DFT results

We ran PET-MAD-S 1.6 (machine-learned potential) on TlHF2 (R-3m) ([0001] axis strained uniaxially by -1%) and found that its volume is 19.3 Å³/atom. When CaInPd2 (P4/mmm) is calculated with r2SCAN, the volume is 19.0 Å³/atom. We ran r2SCAN on Zr3TiN (Pm-3m) and found that its volume is 18.2 Å³/atom. When CrFeF6 (R-3) is calculated with r2SCAN (remark: not the ground state), the volume is 12.3 Å³/atom. We ran r2SCAN on Al3NPAs (Imm2) ((001) plane strained biaxially by -3%) and found that its volume is 16.6 Å³/atom. We ran PBEsol on Cu2O (Pn-3m) (at 8 GPa) and found that its volume is 11.9 Å³/atom. Measurements on Cu2O (Pn-3m) at ambient pressure find a volume of 12.97 Å³/atom (diffraction). When AuSn (Fm-3m) is calculated with PBEsol, the volume is 22.5 Å³/atom. In the lab, AuSn (P63/mmc) shows a volume of 22.35 Å³/atom (diffraction). When AgK2Rb2F5 (C2/m) is calculated with PET-MAD-S 1.6+D3(BJ) (machine-learned potential), the volume is 18.8 Å³/atom. When WMoN (P2/m) is calculated with PBEsol, the volume is 11.8 Å³/atom. When ScIr3B2 (P6/mmm) is calculated with PET-OMat-S (machine-learned potential), the volume is 13.1 Å³/atom. When Al4N3P (I-42m) is calculated with r2SCAN, the volume is 12.4 Å³/atom. We ran r2SCAN on Nb3MoRu2 (Cmmm) ((001) plane strained biaxially by -1.5%) and found that its volume is 15.8 Å³/atom. We ran WC on AgAuGa2Se4 (P2/m) and found that its volume is 29.4 Å³/atom. When La2RuPd (Amm2) is calculated with HSE06, the volume is 24.5 Å³/atom. When Nb2As (I4/mmm) is calculated with MS-B86bl, the volume is 17.0 Å³/atom. When Hf2CrIn (P4/mmm) ([100] axis strained uniaxially by +0.8%) is calculated with HSE06, the volume is 19.2 Å³/atom. We ran r2SCAN+D3(BJ) on RbCa2Cl5 (Immm) (at 3 GPa) and found that its volume is 24.4 Å³/atom. We ran PBEsol on FeAgNi (I4mm) and found that its volume is 12.9 Å³/atom. When C3BrN (P21/m) is calculated with rVV10 (remark: doubtful: it relaxed to a cell whose proportions differ from the given one's by over 8%), the volume is 18.1 Å³/atom. We ran r2SCAN on V2SiMoC4 (P3m1) and found that its volume is 11.5 Å³/atom. When AlS (C2/m) is calculated with r2SCAN+D3(BJ)-ATM, the volume is 22.0 Å³/atom. We ran PBEsol on Pd2In3 (P-3m1) ([11-20] axis strained uniaxially by +1%) and found that its volume is 19.7 Å³/atom. We ran SCAN+rVV10 on Sc2ZrGaO (P4/mmm) and found that its volume is 16.5 Å³/atom. When Rh5Al3 (Cmmm) is calculated with PET-OMat-S (machine-learned potential), the volume is 13.8 Å³/atom. We ran HSE06 on Ag4ZnCuAl2 (Cmmm) and found that its volume is 15.8 Å³/atom. When WSSe (R3m) (at 6 GPa) is calculated with rev-vdW-DF2, the volume is 17.5 Å³/atom. When Ca4Se2BrCl3 (Cm) is calculated with PET-OMAD-S+D3(BJ) (machine-learned potential), the volume is 25.5 Å³/atom. When SrAgCuSi2 (I-4m2) is calculated with PBEsol, the volume is 18.2 Å³/atom. When Al2In2PAsSb2 (Cm) is calculated with HSE06, the volume is 27.9 Å³/atom. When BaSr2Pb3SeS5 (Cm) is calculated with PET-MAD-S 1.6 (machine-learned potential), the volume is 28.7 Å³/atom. We ran GFN1-xTB (tight binding) on SnSi6C (Pm) ((100) plane strained biaxially by -2.25%) and found that its volume is 18.9 Å³/atom. When TeAsF (P3m1) is calculated with rVV10 (remark: doubtful: it relaxed to a cell whose proportions differ from the given one's by over 8%), the volume is 21.6 Å³/atom.